monoclinic Sc2CoSnGe (C2/m, monoclinic) / DFT (PBEsol) / volume: 18.1 Å³ per atom
KSmS2 (R-3m) / DFT (PBEsol) / volume: 26.3 Å³ per atom [experimental value: volume 26.78 Å³/atom (293 K, diffraction)]
orthorhombic GaSBr (Amm2, orthorhombic) / r2SCAN+D3(BJ) / volume: 28.3 Å³ per atom
chalcopyrite AgGaSe2 (I-42d) / WC / volume: 24.7 Å³ per atom [experimental value: volume 24.26 Å³/atom (diffraction)]